DFT results

InAu4Si (C2, no. 5) | PBE | heat of formation -0.04 eV/atom
HfO2 (P42/nmc, no. 137), under biaxial strain of +0.8% in the (001) plane | PBEsol | V/N 10.9 Å³/atom [measured: unstrained HfO2 (P21/c): volume 11.53 Å³/atom (diffraction)]